DFT results

| formula | space group | system | method | remark | result | experimental value |
|---|---|---|---|---|---|---|
| Li3In | Fm-3m | at 3 GPa | PET-OMAD-S (machine-learned potential) | without LO-TO splitting | maximum zone-center phonon frequency (no LO-TO splitting) 394 cm^-1 | - |
| ordered In<sub>0.6</sub>Al<sub>0.4</sub>P | #119 | - | DFT-HSE06 | - | calculated E<sub>g</sub> 2.06 eV | In0.6Al0.4P (alloy, P63mc): band gap 2.23 eV (nanostructure, 300 K, photoluminescence) |
| CrAu<sub>5</sub> | #65 | lattice fixed to that of WAu<sub>5</sub> | DFT-PBEsol | - | electronic density of states near the Fermi level (within about 0.2 eV) 0.401 states/eV per atom; spin polarisation of the electronic states near the Fermi level 3.38 %; largest local spin magnetic moment μ<sub>spin</sub> 3.646 Bohr magnetons | - |
| Sr<sub>2</sub>ZnO<sub>3</sub> | #62 | +1% (100) biaxial strain | DFT-PBEsol | - | strain energy 1.328 meV per atom; average in-plane stress (σ<sub>xx</sub> + σ<sub>yy</sub>)/2 (tensile > 0) 1.457 GPa | - |
| AuBi | #63 | - | DFT (LDA) | - | lowest zone-center optical phonon frequency (negative if imaginary) 50.99 cm^-1 | - |
| Sc3Ga | I4/mmm | - | DFT-PBEsol | - | electronic density of states near the Fermi level (within about 0.2 eV) 1.212 states/eV per atom; mean Fermi velocity ⟨v<sub>F</sub>⟩ 1.805 10⁵ m/s; free-carrier plasma energy averaged over all directions 2.729 eV; bare c-axis plasma frequency ω<sub>p</sub>,c 3.239 eV; direction-averaged resistivity scaling figure of merit (ρ<sub>0λ</sub>) 17.00 10⁻¹⁶ Ω m²; basal-plane ρλ 21.11 10⁻¹⁶ Ω m² | - |
| KYIn<sub>2</sub>I<sub>2</sub>Cl<sub>4</sub> | #1 | - | DFT-PBEsol | - | ε<sub>s</sub> 12.5 | - |
| LiSr<sub>2</sub>AgO<sub>4</sub> | #123 | [001] axis strained uniaxially by -1.5% | DFT-PBEsol | - | strain energy 1.717 meV per atom; tension-positive uniaxial stress -2.435 GPa | - |
| geikielite (MgTiO3) | R-3 | - | WC | - | volume per atom 10.3 Å³ per atom | volume 10.26 Å³/atom (diffraction) |
| Sr3As2 | P-3m1 | - | DFT-PBEsol | - | harmonic average of the effective mass of holes over crystal directions 0.254 m₀; isotropic shear modulus μ (Hill approximation) 17.54 GPa; Hill Young's modulus E<sub>H</sub> 45.30 GPa; elastic constant C<sub>11</sub> 67.86 GPa; elastic constant C<sub>12</sub> 31.03 GPa | - |
| Y<sub>3</sub>Ag<sub>4</sub>InTe<sub>8</sub> | #12 | - | MACE-MPA-0 (machine-learned potential) | doubtful | volume per atom 38.2 Å³ per atom | - |
| Ti<sub>2</sub>Mo<sub>2</sub>N<sub>3</sub> | #139 | - | r²SCAN+SOC | - | ΔE<sub>f</sub> -1.19 eV/atom | - |
| ordered Pt<sub>5</sub>Si<sub>0.5</sub>Ge<sub>0.5</sub> | #2 | - | DFT-PBEsol | - | lowest zone-center optical phonon frequency (negative if imaginary) 21.09 cm^-1 | - |
| MnCoRuSn | #47 | - | MACE-MPA-0 (machine-learned potential) | without LO-TO splitting | maximum zone-center phonon frequency (no LO-TO splitting) 249 cm^-1 | - |
| Pd<sub>4</sub>Se | #114 | [001] axis strained uniaxially by +2.4% | OFR2 | - | volume per atom 15.6 Å³ per atom | - |
| Bi<sub>2</sub>As<sub>3</sub>P<sub>3</sub>S<sub>12</sub> | #6 | - | DFT (LDA) | - | CBM effective mass 0.28 m₀ | - |